Within DFT (r2SCAN), BaZnGe [P-6m2, hexagonal] is found to have a V/N of 27.5 A^3/atom. Measurements on BaZnGe (P63/mmc) find a volume of 27.68 Å³/atom (diffraction).